Simulation summary

| crystal | symmetry | case | theory | remark | result | lab value |
|---|---|---|---|---|---|---|
| Ba₂LaTaO₆ | R3̄ | +1.5% uniaxial strain along [1-100], other dimensions held | DFT (PBEsol) | doubtful | directionally averaged hole effective mass (harmonic mean) 1.628 m_0 | - |
| K₂MnS₂ | Ibam | -0.75% uniaxial strain along [100] | r2SCAN meta-GGA | - | directionally averaged hole effective mass (harmonic mean) 1.145 m_0; maximum atom-resolved spin moment 4.342 Bohr magnetons; strain energy per atom 0.138 meV/atom; σ (uniaxial, tension positive) -0.183 GPa | unstrained K2MnS2 (orthorhombic K2MnS2 type, Ibam): ordered moment 2.279 μB (single crystal, for Mn, 4 K, single-crystal neutron diffraction) |
| C₁₂H₁₀Cl₂CdN₂O₄ | P1̄ | - | rVV10 | doubtful | directionally averaged hole effective mass (harmonic mean) 1.993 m_0 | - |
| In₃Ga₄AlN₈ | Pm | - | r2SCAN meta-GGA | - | directionally averaged hole effective mass (harmonic mean) 0.406 m_0; median energy of optical transitions 6.964 eV | - |
| Ba₂WO₅ | Pnma | +1.5% shear strain between [001] and [100] | r2SCAN meta-GGA | doubtful | directionally averaged hole effective mass (harmonic mean) 5.424 m_0 | - |
| B2CSe | I-42d | - | mBEEF | - | directionally averaged hole effective mass (harmonic mean) 0.338 m_0 | - |
| MgSbS₂I | C2/m | - | DFT (PBEsol) | - | directionally averaged hole effective mass (harmonic mean) 0.585 m_0 | - |
| scotlandite (PbSO₃) | - | - | r2SCAN meta-GGA | - | directionally averaged hole effective mass (harmonic mean) 2.480 m_0 | - |
| Cs₂K₄I₅Br | Amm2 | +5.4% shear strain between [001] and [010] | DFT (PBEsol) | - | directionally averaged hole effective mass (harmonic mean) 1.070 m_0; strain energy per atom 1.142 meV/atom; shear stress σs 0.151 GPa | - |
| BaAs₂O₆ | C2/c | -1.5% uniaxial strain along [001] | r2SCAN meta-GGA | - | directionally averaged hole effective mass (harmonic mean) 2.028 m_0; strain energy per atom 1.493 meV/atom; σ (uniaxial, tension positive) -2.059 GPa | - |
| Sc2CoAlO6 | R3 | - | AM05 | - | directionally averaged hole effective mass (harmonic mean) 3.863 m_0 | - |
| Sr3Zn3SeTeS4 | C2 | - | BEEF-vdW | - | directionally averaged hole effective mass (harmonic mean) 0.610 m_0 | - |
| Ba₂TlNbO₆ | R3̄ | - | r2SCAN meta-GGA | doubtful | directionally averaged hole effective mass (harmonic mean) 0.742 m_0 | - |
| C46H54Si2 | P-1 | - | non-SCC DFTB+LJ (tight binding) | doubtful | directionally averaged hole effective mass (harmonic mean) 3.966 m_0 | - |
| NaLiGeTeO6 | R3 | +1% biaxial strain in the (0001) plane | DFT (PBEsol) | doubtful | directionally averaged hole effective mass (harmonic mean) 4.526 m_0 | - |
| Cs₂ZrBr₅Cl | I4mm | - | r2SCAN meta-GGA | doubtful | directionally averaged hole effective mass (harmonic mean) 1.351 m_0 | - |